Task: estimate the mTASK result for Al4NP2As in Pm.
Answer: mean electron mass 0.24 m_e

Q: What does GGA-PBEsol give for cubic antiperovskite Ca3GeO (remark: without LO-TO splitting)?
A: The top optical phonon is 343 cm-1.

Task: estimate the r²SCAN result for Pd3In in Pm-3m (+2% [001] uniaxial strain, lateral dimensions fixed).
Answer: density of states within about 0.2 eV of the Fermi level 0.740 states/eV per atom, mean Fermi velocity 3.819 10⁵ m/s, energy relative to the unstrained cell 3.419 meV/atom and uniaxial stress, positive in tension 3.424 GPa

Q: What does r²SCAN give for CrAg5 in Cmmm?
A: The volume is 17.2 Å³/atom.

Task: estimate the r²SCAN result for VCu3 in Pm-3m.
Answer: net moment 0.83 μB/atom

Q: What does HSE12 give for Ta3Ge2Sn in P3m1?
A: The theoretical band gap is 0.00 eV.

Q: What does WC give for BaLaPd2 in P4/mmm?
A: The lowest optical phonon at the zone centre (negative if imaginary) is 49.25 cm⁻¹.

Q: What does HSE06+D3 give for dry ice (carbon dioxide) (at 4 gigapascals)?
A: The theoretical smallest direct gap is 8.951 eV.

Q: What does GGA-PBEsol give for BaMnWO6 in P312?
A: The hole mass (harmonic mean over directions) is 1.713 m_e, the shear modulus (Hill average) is 40.91 GPa, the Young's modulus (Hill average) is 108.2 GPa, the elastic constant C11 is 210.1 GPa, the elastic constant C12 is 100.4 GPa and the elastic constant C13 is 60.01 GPa.

Q: What does HSE06 give for Ti3Au2 in I4/mmm?
A: The density of states within about 0.2 eV of the Fermi level is 0.803 states/eV per atom.

Task: estimate the PET-OMat-S (machine-learned potential) result for Mg2ZnBe3As3H3 in R3.
Answer: volume 13.2 Å³/atom

Q: What does MACE-MPA-0+D3(BJ) (machine-learned potential) give for InGa7Se6S2 in P3m1 (ε_[11-20] = -2%, uniaxial)?
A: The volume is 24.3 Å³/atom.

Task: estimate the GGA-PBEsol result for RuNiP in P-62m.
Answer: volume 11.5 Å³/atom

Q: What does PET-MAD-S 1.6 (machine-learned potential) give for wurtzite zinc telluride in P63mc (+1.5% biaxial strain parallel to (10-10))?
A: The volume is 29.1 Å³/atom.
As measured, unstrained ZnTe (P63mc) has a volume of 27.59 Å³/atom (diffraction).

Q: What does r2SCAN+D3(BJ) give for CaMg2Al2Se6 in P1?
A: The theoretical band gap is 2.48 eV.

Q: What does PBEsol+DMFT give for PdAuCu2 in R3m?
A: The largest lasting moment of a d shell in the paramagnet is 0.027 μB, the largest instantaneous moment of a d shell is 0.611 μB and the mass enhancement of the quasiparticles is 1.017.